DFT results

As measured, TiS2 (P-3m1) has an optical gap of 0.7 eV (C6, 298 K, Ti1+xS2, x near 0). LC-ωPBE+SOC gives 1T-TiS2 (P-3m1) a calculated width of the largest electronic gap close to EF of 4.761 eV and a calculated HOMO-LUMO energy gap ΔEHL of 4.761 eV.
DD-r2SCANH predicts that a neutral sulfur antisite on the germanium site (S_Ge) in Sn2GeS3Se3 (P3m1) (36-atom supercell) has a calculated width of the largest electronic gap close to EF of 1.147 eV and a calculated HOMO-LUMO energy gap ΔEHL of 1.147 eV.
HSE06 hybrid DFT predicts that LaY5Ta2O14 (C2/m) (well-separated dopants) has a calculated width of the largest electronic gap close to EF of 5.278 eV, a calculated HOMO-LUMO energy gap ΔEHL of 5.278 eV and a defect pairing energy (negative when pairing is favourable) of -0.030 eV.
r2SCAN+D3(BJ) predicts that a neutral V-on-Ag antisite in AgVF6 (P42/mcm) (32-atom cell) has a calculated width of the largest electronic gap close to EF of 0.276 eV and a calculated HOMO-LUMO energy gap ΔEHL of 0.198 eV.
In experiments on undoped CdS (β), the band gap is 2.5 eV (single crystal). PBEsol+D3(BJ) predicts that a neutral native cadmium interstitial (Cd_i) in cadmium monosulfide (CdS) (P63mc) (32-atom supercell) has a calculated width of the largest electronic gap close to EF of 0.434 eV and a calculated HOMO-LUMO energy gap ΔEHL of 0.000 eV.
As measured, BaNb2O6 (C2221) has a band gap of 3.77 eV (powder, diffuse reflectance). HSE06 hybrid DFT gives barium metaniobate (BaNb2O6) (Pbam) a calculated width of the largest electronic gap close to EF of 4.094 eV and a calculated HOMO-LUMO energy gap ΔEHL of 4.094 eV.
r2SCANh gives ordered Sn0.125Ge0.875Se (Pm) a calculated width of the largest electronic gap close to EF of 1.387 eV and a calculated HOMO-LUMO energy gap ΔEHL of 1.387 eV.
DD-PBE0 predicts that substitutional nitrogen on the oxygen site (N_O) (next to 2 Al, 1 Fe and 1 Mg) in MgFeAlO4 (Imma) (1/16 substitution) has a calculated width of the largest electronic gap close to EF of 2.599 eV, a calculated HOMO-LUMO energy gap ΔEHL of 2.599 eV, a total spin moment ms of the cell of 1 μ_B and a maximum atom-resolved spin moment of 4.143 μ_B.
TPSSh predicts that strontium tungsten oxide (SrWO4) (C2/c) has a calculated width of the largest electronic gap close to EF of 5.432 eV and a calculated HOMO-LUMO energy gap ΔEHL of 5.432 eV.
r2SCANh predicts that Cd3Hg3S4Se2 (P3m1) (remark: doubtful) has a calculated width of the largest electronic gap close to EF of 0.690 eV.
Experiment gives undoped ScVO4 (I41/amd) an optical gap of 3.49 eV (77 K, lowest band of the luminescence excitation spectrum). HSE06 hybrid DFT gives substitutional lanthanum on the vanadium site (La_V) in scheelite scandium orthovanadate (1/8 substitution) a calculated width of the largest electronic gap close to EF of 2.496 eV, a calculated HOMO-LUMO energy gap ΔEHL of 0.000 eV, a total spin moment ms of the cell of 2 μ_B and a maximum atom-resolved spin moment of 0.320 μ_B.
optB86b-vdW predicts that a neutral Cl interstitial in SnClBr (Pnma) (24-atom cell) (remark: doubtful) has a calculated width of the largest electronic gap close to EF of 1.222 eV.